Computed values

rhombohedral ordered AlP$_{0.5}$As$_{0.5}$ [R-3m, No. 166], -1% (0001) biaxial strain
functional: GFN1-xTB (tight binding)
atomic volume: 16.6 Å3/atom

wurtzite GaP [P6$_{3}$mc, No. 186]
functional: DFT-PBEsol
atomic volume: 20.1 Å3/atom
measured: GaP (F-43m): volume = 20.24 Å³/atom (diffraction)